With BEEF-vdW, we obtain for WMo2Cr in F-43m (remark: without LO-TO splitting) a highest Γ-point phonon frequency of 254 cm^-1.
Calculations on Hf2ZrS2Se4 in C2/m ((001) plane strained biaxially by -1%) with HSE06+D3(BJ) (remark: without LO-TO splitting) yield a highest Γ-point phonon frequency of 324 cm^-1.
Calculations on rhombohedral BiFeO3 in R3c (-1.5% uniaxial deformation along [0001]) with r2SCAN (remark: without LO-TO splitting) yield a highest Γ-point phonon frequency of 632 cm^-1. In the lab, unstrained BiFeO3 (rhombohedral R3c) shows a highest zone-centre phonon of 525 cm⁻¹ (bulk sample, E mode, Raman spectroscopy).
With PET-OMAD-S (machine-learned potential), we obtain for alpha-WSnO4 (remark: without LO-TO splitting) a highest Γ-point phonon frequency of 944 cm^-1. As measured, WSnO4 (Pnna) has a highest zone-centre phonon of 778 cm⁻¹ (powder, micro-Raman spectroscopy).
With HISS, we obtain for VRuCu2 in P4/mmm (remark: without LO-TO splitting) a highest Γ-point phonon frequency of 272 cm^-1.
With PET-OMAD-S (machine-learned potential), we obtain for IrAl5 in Pmmm (+1.6% biaxial strain in the (010) plane) (remark: without LO-TO splitting) a highest Γ-point phonon frequency of 387 cm^-1.
Calculations on YInGa2N4 in I-4 with r2SCAN (remark: without LO-TO splitting) yield a highest Γ-point phonon frequency of 637 cm^-1.
With r2SCAN, we obtain for Pd5Ag3 in Cmmm (+1.6% uniaxial strain along [010], other dimensions held) (remark: without LO-TO splitting) a highest Γ-point phonon frequency of 194 cm^-1.
With r2SCAN, we obtain for FeCo4Al3 in P4/mmm (on the lattice of FeCo4Ga3) (remark: without LO-TO splitting) a highest Γ-point phonon frequency of 405 cm^-1.
With vdW-DF-C09, we obtain for NiSnF6 in R-3 (-1% uniaxial strain along [0001]) (remark: doubtful: it relaxed to a cell whose proportions differ from the given one's by over 8%; without LO-TO splitting) a highest Γ-point phonon frequency of 541 cm^-1.
With PBEsol, we obtain for SrZrP2O8 in C2/m (on the lattice of BaZrP2O8) (remark: without LO-TO splitting) a highest Γ-point phonon frequency of 1156 cm^-1.
With PBEsol, we obtain for MgYPdRh in F-43m (remark: without LO-TO splitting) a highest Γ-point phonon frequency of 254 cm^-1.
With r2SCAN, we obtain for HgZrPd in P4/nmm (remark: without LO-TO splitting) a highest Γ-point phonon frequency of 221 cm^-1.
Calculations on L10 CoPt in P4/mmm with BEEF-vdW (remark: without LO-TO splitting) yield a highest Γ-point phonon frequency of 204 cm^-1.
With Stillinger-Weber (force field), we obtain for Hg3ZnSeTe3 in Pmm2 (+2.4% biaxial strain in (001), no Poisson relaxation) (remark: without LO-TO splitting) a highest Γ-point phonon frequency of 248 cm^-1.
With PBEsol, we obtain for Cs2Na3AgF6 in C2 (remark: without LO-TO splitting) a highest Γ-point phonon frequency of 333 cm^-1.
Calculations on half-Heusler LiCdAs in F-43m with PBEsol (remark: without LO-TO splitting) yield a highest Γ-point phonon frequency of 263 cm^-1.
Calculations on Rb3YI6 in R-3 with HSE06 (remark: without LO-TO splitting) yield a highest Γ-point phonon frequency of 154 cm^-1.
Calculations on Hf2GeS4Se2 in Cm (-1% uniaxial deformation along [010]) with SevenNet-0+D3(BJ) (machine-learned potential) (remark: without LO-TO splitting) yield a highest Γ-point phonon frequency of 312 cm^-1.
With LDA, we obtain for CoIn in Pm-3m (remark: without LO-TO splitting) a highest Γ-point phonon frequency of 215 cm^-1.
Calculations on Ni2Ga2Sn in P-3m1 (-3% biaxial strain in the (0001) plane) with HSE03 (remark: without LO-TO splitting) yield a highest Γ-point phonon frequency of 246 cm^-1.
Calculations on Si5Se7 in C2/m with r2SCAN (remark: doubtful: it relaxed to a cell whose proportions differ from the given one's by over 8%; without LO-TO splitting) yield a highest Γ-point phonon frequency of 391 cm^-1.
With HSE06, we obtain for tetragonal SrTiO3 in I4/mcm (+3.6% shear strain between [110] and [001]) (remark: without LO-TO splitting) a highest Γ-point phonon frequency of 852 cm^-1. Experiment gives unstrained SrTiO3 (cubic perovskite, Pm-3m) a highest zone-centre phonon of 546 cm⁻¹ (earlier experimental reports).
Calculations on Ag2POF5 in Imm2 with PBEsol (remark: without LO-TO splitting) yield a highest Γ-point phonon frequency of 902 cm^-1.